Calculated properties

compound  space group  case  theory  calculated minimum direct band gap [eV]  measured
2H-YCuO2  -  -  HSE06 hybrid DFT  4.271  -
Sc2BAl3N6  Cm, no. 8  -  PBE0  3.980  -
HfO2  Pa-3  at 3 GPa  DFT (PBEsol)  4.466  HfO2 (phase not stated) at ambient pressure: smallest direct gap = 5.9 eV
tetragonal tungsten trioxide  P4/nmm, no. 129  -  HSE06@PBE  2.209  WO3 (P21/c): smallest direct gap = 3.5 eV (direct optical gap, photoelectrochemical)
ordered Hf0.25Zr0.75O2  Pmm2, no. 25  (010) biaxial strain, ε = +2%  DFT (PBEsol)  4.031  -
Ge4SSe3  Pm  -3% biaxial strain in the (001) plane, other dimensions held  PBE0  1.809  -
ordered Al0.25Ga0.75N  P3m1, no. 156  uniaxially strained by -0.75% along [11-20]  HSE06@PBE  3.639  Al0.25Ga0.75N (alloy, P63mc): band gap = 3.95 eV (film, 106 nm, 300 K, spectroscopic ellipsometry)
Mg2ZnO3  I4/mmm  +1.6% uniaxial strain along [100]  GW (G0W0@PBE)  5.210  -
GaAl2Sb3  P3m1, no. 156  -  GW (G0W0@PBE)  1.007  -
Cd2ZnTe3  Cm  -  PW91  0.558  -
rhombohedral KNbO3  R3m  -  r2SCAN meta-GGA  3.481  -
Se (selenium)  P3_121, no. 152  -  DFT (PBEsol)  0.428  smallest direct gap = 1.95 eV (at an unstated temperature)
YLuO3  P3m1, no. 156  (0001) biaxial strain, ε = -3%  DFT (PBEsol)  4.134  -
CaMgRb2F6  Fm-3m  -  HSE06@PBE  8.915  -
thallium indium disulfide-III  P6_3/mmc, no. 194  -  HSE06 hybrid DFT  1.954  TlInS2 (layered, C2/c): smallest direct gap = 2.58 eV (10 K, absorption and reflection spectroscopy)
Mg6ZnO7  R-3m, no. 166  -  DFT (PBE)  3.557  -